With PET-OMAD-S (machine-learned potential), we obtain for PbCdSSe (space group Pmm2) a cell volume per atom of 26 Å3/atom.

Calculations on SnSi<sub>7</sub>C<sub>4</sub>Ge<sub>4</sub> (space group P3m1) (at a pressure of 20 GPa) with DFT (PBEsol) (remark: doubtful: the cells may differ in a second way, such as a distortion that only some of them made, so their differences needn't come from the stated change) yield a cell volume per atom of 13 Å3/atom.

With WC, we obtain for YPtGa (space group P-62m) a cell volume per atom of 19 Å3/atom.

Calculations on PbTaCSn (space group P3m1) with PW91 yield a cell volume per atom of 22 Å3/atom.

Calculations on NiO (space group Fm-3m) (-0.75% biaxial strain in the (001) plane) with DFT-LDA (remark: not the ground state; doubtful) yield a cell volume per atom of 8 Å3/atom. As measured, unstrained NiO (Fm-3m) has a volume of 9.08 Å³/atom (diffraction).

Calculations on MoSSe (space group P-3m1) with PBE+D3(BJ) yield a cell volume per atom of 18 Å3/atom.

With PET-MAD-S 1.6 (machine-learned potential), we obtain for LiAg<sub>3</sub> (space group Pm-3m) a cell volume per atom of 17 Å3/atom.

Calculations on B3 BeTe with PET-OMAD-S (machine-learned potential) yield a cell volume per atom of 22 Å3/atom.

Calculations on In<sub>6</sub>AlP<sub>5</sub>As<sub>2</sub> (space group I4mm) with DFT (PBEsol) yield a cell volume per atom of 21 Å3/atom.

Calculations on Mn<sub>2</sub>Fe<sub>2</sub>PtNi<sub>5</sub> (space group P4mm) with PET-OMat-S (machine-learned potential) yield a cell volume per atom of 12 Å3/atom.

Calculations on WMoS2Se2 (space group P-6m2) (+1% biaxial strain in the (0001) plane) with PET-OMAD-S+D3(BJ) (machine-learned potential) yield a cell volume per atom of 18 Å3/atom.

With DFT (PBE), we obtain for ilmenite-type ZnGeO3 (space group R-3) a cell volume per atom of 10 Å3/atom.

With PET-OMat-S (machine-learned potential), we obtain for NbP (space group P6<sub>3</sub>/mmc) (initially NiAs-type) a cell volume per atom of 16 Å3/atom.

Calculations on Ru<sub>2</sub>PtNi (space group P2/m) (at a pressure of 3 GPa) with DFT (PBE) yield a cell volume per atom of 13 Å3/atom.

With SCAN, we obtain for NbMoN<sub>2</sub> (space group P-3m1) (at a pressure of 5 GPa) a cell volume per atom of 10 Å3/atom.

With DFT (PBE), we obtain for NbWAl<sub>10</sub> (space group P312) a cell volume per atom of 16 Å3/atom.